{"compound": "Ca2PI", "space_group": "R-3m", "system": "-1.2% uniaxial strain along [11-20]", "method": "GGA-PBE", "hole effective mass (harmonic mean over directions) [m_e]": 0.707, "total energy per atom referenced to zero strain [meV/atom]": 0.890, "longitudinal stress in uniaxial tension (+) or compression (−) [GPa]": -0.758}
{"compound": "ordered Mg₀.₂₅Cd₀.₂₅Zn₀.₅O", "space_group": "P3m1", "system": "P3m1 order with 10% unlike pairs", "method": "GGA-PBE", "average volume per atom [Å³ per atom]": 13}
{"compound": "YCoGa5", "space_group": "P4/mmm", "system": "at 3 GPa", "method": "r²SCAN", "remark": "without LO-TO splitting", "highest phonon wavenumber at q = 0 (without LO–TO splitting) [cm^-1]": 273}
{"compound": "ordered Bi₂S₁.₅Te₁.₅", "system": "2D form, +2% uniaxial strain in its plane, at right angles to a shortest lattice vector", "method": "GGA-PBEsol", "remark": "doubtful", "E_vac − E_CBM [eV]": 4.5}
{"compound": "Co₅Cu", "space_group": "P-6m2", "system": "+1.5% biaxial strain in the (0001) plane", "method": "DFT-LDA", "calculated bandgap energy [eV]": 0.0}
{"compound": "gallium bismuthide", "space_group": "R-3m", "method": "GGA-PBE", "electronic density of states near the Fermi level (within about 0.2 eV) [states/eV per atom]": 0.573}
{"compound": "cubic lead hafnate", "space_group": "Pm-3m", "system": "at 2 GPa", "method": "GGA-PBE", "remark": "doubtful", "hole effective mass (harmonic mean over directions) [m_e]": 1.614}
{"compound": "Ga2PAs", "space_group": "Pmn21", "system": "-1% biaxial strain in the (001) plane", "method": "GGA-PBEsol", "total energy per atom referenced to zero strain [meV/atom]": 1.872, "mean in-plane stress (negative in compression) [GPa]": -1.324}
{"compound": "lithium auride", "space_group": "Pm-3m", "system": "on the lattice of LiHg", "method": "r2SCAN+D3(BJ)", "calculated bandgap energy [eV]": 0.0}
{"compound": "Na₂Be₃S₄", "space_group": "P-6m2", "system": "+2.4% biaxial strain in the (0001) plane", "method": "GGA-PBE", "remark": "doubtful", "hole effective mass (harmonic mean over directions) [m_e]": 0.802}
{"compound": "SiGe7", "space_group": "P3m1", "method": "GGA-PBE", "average volume per atom [Å³ per atom]": 23}
{"compound": "PbCdSe₂", "space_group": "R-3m", "system": "-1.5% biaxial strain in the (0001) plane", "method": "SevenNet-0 (machine-learned potential)", "total energy per atom referenced to zero strain [meV/atom]": 2.878, "mean in-plane stress (negative in compression) [GPa]": -1.171}
{"compound": "fluorite hafnium dihydride", "method": "GGA-PBE", "remark": "doubtful: the cell is unstable against strain in DFT", "elastic modulus C11 [GPa]": 99.18, "elastic modulus C12 [GPa]": 174.0, "elastic modulus C44 [GPa]": -33.49}
{"compound": "YGa₂N₃", "space_group": "P-3m1", "method": "r²SCAN", "bulk modulus B [GPa]": 200}
{"compound": "ErHf₂Zr", "space_group": "Pmm2", "method": "SevenNet-0 (machine-learned potential)", "bulk modulus B [GPa]": 85}
{"compound": "cobalt aluminide", "space_group": "Pm-3m", "system": "on the lattice of RuAl", "method": "SevenNet-0 (machine-learned potential)", "bulk modulus B [GPa]": 68, "expt.": "unstrained CoAl (CsCl type, Pm-3m): bulk modulus = 162 GPa"}
{"compound": "cristobalite-type boron phosphate", "space_group": "I-4", "method": "r²SCAN", "average volume per atom [Å³ per atom]": 11, "expt.": "volume = 10.38 Å³/atom (diffraction)"}
{"compound": "GdYN₂", "space_group": "P-6m2", "system": "at 15 GPa", "method": "GGA-PBEsol", "average volume per atom [Å³ per atom]": 16}
{"compound": "cobalt", "space_group": "Fm-3m", "system": "spins ferromagnetic", "method": "GGA-PBEsol", "electronic density of states at the Fermi level N(EF) [states/eV per atom]": 1.256, "average Fermi velocity [10⁵ m/s]": 3.669, "spin polarisation in the vicinity of the Fermi level [%]": -73.85, "maximum atom-resolved spin moment [μ_B]": 1.734, "expt.": "Co (cubic close-packed (fcc), nanocrystalline, Fm-3m): ordered moment = 1.8 μB (film, 21.6 nm, for Co, 300 K, SQUID magnetometry)"}
{"compound": "Ta₂WC₃", "space_group": "C2/m", "system": "-2.4% uniaxial strain along [010]", "method": "GGA-PBEsol", "average volume per atom [Å³ per atom]": 11}
{"compound": "LuYO₃", "space_group": "P3m1", "method": "MACE-MPA-0+D3(BJ) (machine-learned potential)", "elastic modulus C44 [GPa]": 91.31, "ν_VRH": 0.343, "polycrystalline longitudinal elastic wave velocity vl [km/s]": 5.467, "aggregate shear-wave velocity VS [km/s]": 2.670, "Debye characteristic temperature from elastic data [K]": 379.7}
{"compound": "HfZrGe2O8", "space_group": "P2", "method": "GGA-PBEsol", "average volume per atom [Å³ per atom]": 12}
{"compound": "Rb₂FCl", "space_group": "Pma2", "system": "-1.5% uniaxial strain along [100], other dimensions held", "method": "GGA-PBE", "effective mass of electrons [m_e]": 0.49}
{"compound": "NiAgCu₂", "space_group": "P2", "method": "EAM (force field)", "remark": "without LO-TO splitting", "highest phonon wavenumber at q = 0 (without LO–TO splitting) [cm^-1]": 255}